InGa6AlN8 (P-42m) / PBEsol / theoretical energy band gap: 1.4 eV
YScSi2O7 (C2) / r2SCAN (remark: doubtful) / m_h* (harmonic average over directions): 2.507 m₀
Ag2YPS4 (C2/m) / PBE (remark: doubtful: it includes the strain energy of another functional's geometry) / heat of formation: -0.6 eV/atom
aluminum trichloride (C2/m) / MACE-MPA-0+D3(BJ) (machine-learned potential) / average volume per atom: 23 Å3/atom; vs expt.: volume = 22.09 Å³/atom (diffraction)
Cd3MgSn2O8 (Pm), (100) biaxial strain, ε = +2% / PBEsol / maximum first-shell bond length around cadmium: 2.622 Å / relative change in the (100) interplanar spacing: -1.577 %
HgPNI2 (Amm2) / optB88-vdW (remark: doubtful) / m_h* (harmonic average over directions): 0.813 m₀
MgZnO2 (P3m1) / r2SCAN / theoretical smallest direct gap: 2.128 eV; vs expt.: MgZnO2 (alloy, P63mc): band gap = 4.5 eV (film)
Ce3Tl (Pm-3m) / PBEsol / net spin moment: 0.6 μ_B/atom